First-principles data

Within a hybrid's calculation of manganese's light (HSE06 ΔSCF on r²SCAN+U's structure, scaled to measurement), larsenite (PbZnSiO4) is found to have an E_em(Mn²⁺) of 1.651 eV.